Computed values

formula & space group & system & functional & remark & result & expt. \\
\hline
BaSr₃Zn₂ & P4mm, No. 99 & - & SevenNet-0 (machine-learned potential) & - & formation energy -0.17 eV per atom & - \\
Mg₆TiO₈ & Fm3̄m, No. 225 & - & HSE & - & calculated smallest direct gap 5.500 eV & - \\
infinite-layer SrCuO₂ & - & (001) plane strained biaxially by +1.6% & GGA-PBEsol & without LO-TO splitting & highest zone-center phonon 461 cm⁻¹ & unstrained SrCuO2 (Cmcm): highest zone-centre phonon 580 cm⁻¹ (single crystal, polarized far-infrared reflectivity fit) \\
TiV₂C₂ & R3̄m, No. 166 & - & PET-MAD-S 1.6 (machine-learned potential) & - & volume 10.5 Å³ per atom & - \\